Calculated properties

r2SCAN gives zincblende TlBi a density of states within about 0.2 eV of the Fermi level of 0.215 states/eV per atom and a mean Fermi velocity of 6.881 10⁵ m/s. PBEsol predicts that Cd3Zn2SeTe4 (space group F222) has a volume of 30.2 Å³/atom. LDA gives HfZrCl8 (space group P2) an energy of formation of -2.18 eV/atom. EAM (force field) predicts that the (010) facet of intermetallic TaW3Ag (space group Cm) (film 4.6 angstroms in thickness) has a surface energy of 1.84 J/m2. PBE predicts that the (100) surface of Hf4ZnSi (space group I422) (6.6 Å film) has a surface energy of 2.20 J/m2. PBE gives ordered Cs0.75K0.25Cl (space group Im-3m) a volume of 35.4 Å³/atom. PBEsol gives the (11-20) facet of intermetallic RuCuAl4 (space group R-3m) (film 8.2 angstroms in thickness) a density of states within about 0.2 eV of the Fermi level of 0.477 states/eV per atom. PBE gives the (11-20) facet of Ba1 I1 P1 Zr1 (space group R3m) (film 4.1 angstroms in thickness) a density of states within about 0.2 eV of the Fermi level of 1.121 states/eV per atom. HSE06+D3(BJ) gives a (001) thin film of tin oxide SnO2 (approximately 8 Å thick, with S on the outermost O sites) a calculated smallest direct gap of 1.734 eV. PET-MAD-S 1.6 (machine-learned potential) gives the (111) facet of fluorite CdF2 (film 6.3 angstroms in thickness) a surface energy of 0.51 J/m2. PBE gives a (11-20) thin film of potassium yttrium fluoride KYF4 (~8 Å thick, indexed on the ordered crystal's axes) a lattice constant a of 6.973 Å, a lattice constant b of 7.415 Å, a mean distance to the nearest neighbour of 2.263 Å and a height between the outermost atoms of 6.459 Å. PBE predicts that Zn2SSe (space group P-4m2) (under +3% of biaxial strain in the (001) plane) has a calculated widest gap near the Fermi level of 1.304 eV and a calculated gap between filled and empty levels of 1.304 eV. PBEsol predicts that the (110) facet of intermetallic TiCo (space group Pm-3m) (film 4.2 angstroms in thickness) (remark: doubtful) has a surface energy of 1.97 J/m2. TPSS predicts that Sn_{Ga} in ordered IrIn1.25Ga0.75 (space group P-43m) (1 out of 6) has a density of states within about 0.4 eV of the Fermi level of 0.460 states/eV per atom. PET-OMAD-S (machine-learned potential) gives Te_{S} (site 4 of 4) in tantalum tungsten molybdenum sulfide TaW2MoS8 (space group P-6m2) (1 out of 24) (remark: doubtful: it includes the strain energy of another functional's geometry) a substitution energy of 1.46 eV. LDA predicts that neutral B_{i} in tantalum selenide Ta2Se (space group P4/nmm) (Ta-rich limit, 24-atom supercell) (remark: doubtful: it includes the strain energy of another functional's geometry) has a defect formation energy of 0.60 eV. PBE predicts that Al2TaNbO8 (space group P2) has a mean distance from Al to its 8 nearest neighbours of 2.200 Å. LDA predicts that the (11-20) facet of hafnium tantalum nitride HfTaN2 (space group P-6m2) (film 7.5 angstroms in thickness) has a density of states within about 0.2 eV of the Fermi level of 0.552 states/eV per atom. LDA gives the palladium nickel silicide PdNiSi2 (space group Pmm2) a density of states within about 0.4 eV of the Fermi level of 0.281 states/eV per atom. PBE gives a neutral Ge-on-Sn antisite (next to 4 Ge) in SnSiGe2 (space group P3m1) (32-atom cell) a density of states within about 0.4 eV of the Fermi level of 0.109 states/eV per atom. r2SCAN predicts that neutral V_{N} (next to 6 Al) in ordered Sc0.25Al0.75N (space group Pm-3m) (supercell size: 32 atoms, reference: pure elements) has a defect formation energy of 6.16 eV. PBE+D3 gives a neutral Sn vacancy in a sheet of SnSb2Te4 (28-atom cell) a calculated widest gap near the Fermi level of 0.599 eV and a calculated gap between filled and empty levels of 0.000 eV. PBEsol predicts that neutral Ga_{Al} in ordered Ga0.25Al0.75N (space group P-43m) (32-atom simulation cell) has a mean outward shift of the defect site's first shell of neighbours of 0.047 Å and a largest shift of a host atom of 0.048 Å. MACE-MPA-0 (machine-learned potential) predicts that the (11-20) facet of intermetallic CoPtCu (space group P3m1) (film 6.6 angstroms in thickness) has a surface energy of 1.79 J/m2. PBE gives Ga_{Mg} in Mg1 O3 Si1 (space group C2/m) (1 out of 6) (remark: doubtful) a net spin moment of the cell of 0.463 μB and a largest spin moment on one atom of 0.184 μB. PBE predicts that the (11-20) surface of CaCuP (space group P63/mmc) (6.1 Å film) has an electron affinity of 3.64 eV. In experiments on bulk CdCl2 (R-3m), the band gap is 6.4 eV (single crystal, near-normal-incidence reflectance). revPBE+D3(BJ) predicts that an atomically thin sheet of cadmium chloride CdCl2 (space group R-3m) (layer count 1) has a calculated smallest direct gap of 4.119 eV. PBE gives the yttrium niobium oxide YNbO4 (space group P21) a static permittivity of 21.7. PBEsol predicts that Ga_{W} in a sheet of ordered W0.5Mo0.5S2 (25% Ga-doped) (remark: doubtful: the moment doesn't fit the electron count, so bands are partly filled on this k-mesh) has a net spin moment of the cell of 0.556 μB and a largest spin moment on one atom of 0.091 μB. PBE predicts that neutral V_{Te} in alpha-TeO2 (space group P41212) (Te-rich limit, 24-atom supercell) (remark: doubtful: it includes the strain energy of another functional's geometry) has a defect formation energy of 5.65 eV. When TaPbSe2 (P-6m2) is measured, a = 3.447, c = 9.353 Å (295 K, powder X-ray diffraction). PBEsol predicts that the tantalum lead selenide TaPbSe2 (space group P-6m2) has a lattice constant a of 3.420 Å, a lattice constant c of 9.345 Å, a density of 9.581 g/cm³, a mean distance to the nearest neighbour of 2.687 Å and a shortest distance between two atoms of 2.578 Å. PBEsol gives neutral Au_{Cu} in intermetallic CuAuSn (space group I4/mmm) (supercell size: 30 atoms, reference: pure elements) a defect formation energy of 0.14 eV.